Calculated properties

Fe7InN2 (P4/mmm) | r2SCAN meta-GGA | total magnetic moment per atom 1.71 μ_B/atom
GePbC2 (P3m1) | DFT-LDA | density of states N(E) averaged over approximately EF ± 0.4 eV 0.123 states/eV per atom
RhBiSe (P213), at 6 GPa | revTPSS | volume 19.9 Å3/atom
LaPtPb2Si (I4mm) | r2SCAN meta-GGA | calculated band gap Eg 0.00 eV
V2CrS4Se2 (P3m1), +2.25% biaxial strain in the (0001) plane, other dimensions held | rev-vdW-DF2 | mean nearest-neighbour distance 2.394 angstrom | shortest center-to-vertex distance in the Se coordination polyhedron 2.434 angstrom | maximum first-shell Se–neighbour separation r_max 2.436 angstrom
Pd2Co3In3 (P-62m), on the lattice of Pd2Au3In3 | DFT (PBEsol) | degree of spin polarisation around EF -71.63 % | largest atomic spin magnetic moment 1.770 μ_B
Ca5MnSe6 (C2/m) | EV93 | calculated band gap Eg 1.76 eV
MgCd3Te4 (I-42m), +1.5% biaxial strain in the (110) plane | DFT-LDA | calculated Eg (direct) 0.710 eV
A15 Nb3Sn (Pm-3n) | r2SCAN+SOC | volume 18.6 Å3/atom; vs experimental value: volume 18.64 Å³/atom (diffraction)
Pt5Cd (Cmmm) | LAK | density of states N(E) averaged over approximately EF ± 0.2 eV 0.912 states/eV per atom
Hg3SnPb2As3Sb3 (Cm) | HSE06 hybrid DFT | enthalpy of formation 0.05 eV per atom
MgGaAlS3Se (Cm) | MACE-MPA-0 (machine-learned potential) | enthalpy of formation -1.00 eV per atom
LiZnGe (P63/mmc) | HSE06 hybrid DFT | volume 16.5 Å3/atom; vs experimental value: LiZnGe (P-6m2): volume 16.49 Å³/atom (diffraction)
C10H12As2 (P-1) | HSE06+D3(BJ) | calculated band gap Eg 3.58 eV
LiNbO3-type LiTaO3 | GW (G0W0@PBEsol) | calculated Eg (direct) 5.431 eV; vs experimental value: smallest direct gap 4.9 eV (298 K)
La2Sc6SbAs7 (Imm2), on the lattice of Y2Sc6SbAs7 | r2SCAN meta-GGA | mean nearest-neighbour distance 2.732 angstrom | average La-site bond length (6 nearest neighbors) 2.928 angstrom
Cr2PdTe6 (P-31m) | rev-vdW-DF2 | a 6.729 angstrom | lattice parameter c 5.789 angstrom | ρ 7.139 g/cm3 | mean nearest-neighbour distance 2.686 angstrom | shortest center-to-vertex distance in the Cr coordination polyhedron 2.680 angstrom | maximum first-shell Cr–neighbour separation r_max 2.680 angstrom
Pb2Zn3S5 (R3m), at 3 GPa | DFT-LDA | harmonic mean of the directional hole effective masses 0.571 m_e
Sn7S2Se2Te3 (R-3m), -1.2% biaxial strain in the (0001) plane | r2SCAN meta-GGA | out-of-plane strain ε⊥ for the (0001) orientation 1.335 %
CS14 (R-3m), at 1.5 GPa | r2SCAN0 | calculated band gap Eg 4.27 eV
Co2VGeSi2 (P4/mmm) | MACE-MPA-0 (machine-learned potential) | C44 45.96 GPa | Poisson's ratio (Voigt–Reuss–Hill average) 0.395 | polycrystalline longitudinal sound velocity 6.255 km s⁻¹ | vt (polycrystal) 2.611 km s⁻¹ | θD from the mean sound velocity 387.9 K
K3AlF6 (R-3) | SOGGA | frequency of the lowest Γ-point optical mode (negative values denote imaginary frequencies) 45.64 1/cm | mean clamped-ion dielectric constant 1.987 | isotropically averaged refractive index n(λ → ∞) 1.409 | signed birefringence (nε − nω) -0.003; vs experimental value: K3AlF6 (I41/a): refractive index 1.377 (at 589 nm)
PtCo4Ni3 (P3m1) | DFT (PBEsol) | frequency of the lowest Γ-point optical mode (negative values denote imaginary frequencies) 48.00 1/cm
InAs (P63/mmc) | HSE06 hybrid DFT | calculated band gap Eg 0.00 eV; vs experimental value: InAs (F-43m): band gap 0.35 eV (bulk)
IrPtAg2Al4 (P4mm), +1.5% uniaxial strain along [100] | MS-PBEl | density of states N(E) averaged over approximately EF ± 0.2 eV 0.306 states/eV per atom | E_strain 0.554 meV atom⁻¹ | uniaxial normal stress (compression negative) 0.379 GPa
PbZn4SSe4 (I-4m2) | DFT (PBEsol) | ρ 5.581 g/cm3 | mean nearest-neighbour distance 2.466 angstrom | a 4.020 angstrom | lattice parameter c 30.07 angstrom | average Pb-site bond length (4 nearest neighbors) 2.908 angstrom
ScHf2N3 (P-3m1) | DFT (PBEsol) | enthalpy of formation -2.00 eV per atom
Sb2S2Te (I4/mmm) | r2SCAN-L | density of states N(E) averaged over approximately EF ± 0.2 eV 0.354 states/eV per atom
AgAlSiTe4 (I-4), +2.4% uniaxial strain along [001] | DFT-LDA | harmonic mean of the directional hole effective masses 0.284 m_e
GaGe (F-43m), on the lattice of SnGe | r2SCAN meta-GGA (remark: without LO-TO splitting) | ω_max(Γ) 125 1/cm
Ag2GeO3 (Imm2) | r2SCAN meta-GGA | enthalpy of formation -0.89 eV per atom
Ni5Mn2Sb (I4/mmm) | HSE06 hybrid DFT | calculated band gap Eg 0.00 eV